Computed values

## RuAl7 (space group No. 123)
PBEsol+DMFT results
largest paramagnetic-state d-shell local moment at long times: 0.082 μB
largest instantaneous d-shell moment m_inst: 1.396 μB
quasiparticle mass enhancement 1/Z: 1.040

## Ni5Ge (space group No. 12)
r2SCAN results
near-Fermi-level density of states (DOS, window half-width ≈ 0.2 eV): 0.925 states/eV per atom
electron spin polarization in an energy window around EF: -54.53 %
highest spin magnetic moment among all atomic sites: 0.486 μB

## CrRh5 (space group Cmmm)
r2SCAN results
near-Fermi-level density of states (DOS, window half-width ≈ 0.2 eV): 0.939 states/eV per atom
electron spin polarization in an energy window around EF: 22.24 %
Hill-averaged shear modulus GH: 151.3 GPa
modulus of elasticity (Hill average): 375.4 GPa
highest spin magnetic moment among all atomic sites: 2.694 μB
ν (Hill average): 0.240

## YCu3B2 (space group No. 191)
r2SCAN-L results
near-Fermi-level density of states (DOS, window half-width ≈ 0.2 eV): 0.510 states/eV per atom

## Be2Zn2TeS3 (space group Cm)
r2SCAN results
lattice parameter a: 12.32 Å
cell length b: 3.773 Å
c-axis lattice parameter: 6.562 Å
density ρ: 4.110 g cm⁻³
mean nearest-neighbour distance: 2.208 Å
conventional unit cell angle β: 99.25 deg

## Sr2CrNbO6 (space group C2/m), at 6 GPa
HSE12 results
remark: not the ground state
calculated Eg: 3.9 eV
measured: Sr2CrNbO6 (Fm-3m) at ambient pressure: band gap 2.36 eV (diffuse reflectance)

## MgTi4AlC2 (space group No. 187), on the lattice of MgV4AlC2
PBEsol results
near-Fermi-level density of states (DOS, window half-width ≈ 0.2 eV): 0.635 states/eV per atom

## MgCd7SSe7 (space group No. 156)
LDA results
electron band mass: 0.07 mₑ

## CsAgPdO2 (space group No. 12)
PBEsol results
remark: doubtful: the gap is so narrow that the bands may be crossed or inverted
calculated Eg: 0.1 eV

## RbLiZnO2 (space group No. 156)
TM results
cell volume per atom: 13 Å³/atom

## H2HgNCl (space group Pmma), +1% uniaxial strain along [010], other dimensions held
r2SCAN+D3(BJ) results
lowest Γ-point phonon frequency excluding acoustic modes (imaginary reported as negative): 44.52 cm-1

## Ba2Sr2P2O (space group No. 139), +1% biaxial strain in the (001) plane
HSE06 results
lattice parameter a: 4.912 Å
c-axis lattice parameter: 16.69 Å
density ρ: 4.354 g cm⁻³
mean nearest-neighbour distance: 2.815 Å
smallest first-neighbour distance of strontium: 2.456 Å
longest center-to-vertex distance in the Sr coordination polyhedron: 2.456 Å

## Na3AgLi2Sb2 (space group P3m1)
PET-OMat-S (machine-learned potential) results
formation energy: -0.4 eV/atom

## B3N2P (space group Imm2), -1.5% biaxial strain in the (100) plane, other dimensions held
HSE06 results
calculated Eg: 1.7 eV

## CdHgMg5S7 (space group No. 160)
PET-OMAD-S+D3(BJ) (machine-learned potential) results
cell volume per atom: 23 Å³/atom

## NiMn (space group No. 166)
MEAM (force field) results
remark: without LO-TO splitting
highest optical phonon frequency at Γ: 272 cm-1

## TaRu5Si4 (space group No. 123), at 8 GPa
HSEsol results
lowest Γ-point phonon frequency excluding acoustic modes (imaginary reported as negative): 29.89 cm-1

## AuNiIn (space group F-43m)
LDA results
formation energy: 0.1 eV/atom

## Zr2TiAg (space group No. 123), on the lattice of Zr2TiCu
HSE06 results
remark: without LO-TO splitting
highest optical phonon frequency at Γ: 284 cm-1

## Ca3BAsO3 (space group No. 194)
r2SCAN+D4 results
εs: 13

## Zn2GaAl2 (space group No. 164)
LDA results
formation energy: 0.1 eV/atom

## CoIr5 (space group P4/mmm)
PBEsol results
remark: without LO-TO splitting
highest optical phonon frequency at Γ: 255 cm-1

## chalcopyrite AgInSe2 (space group I-42d)
MS-PBEl results
cell volume per atom: 29 Å³/atom
measured: volume 27.00 Å³/atom (diffraction)

## CsTlSnF6 (space group No. 149)
HSE06+BSE results
binding energy of the first direct exciton: 2.047 eV
excitation energy of the lowest-lying bright excitonic state: 4.057 eV
index of refraction at 589 nm (excitons included): 1.657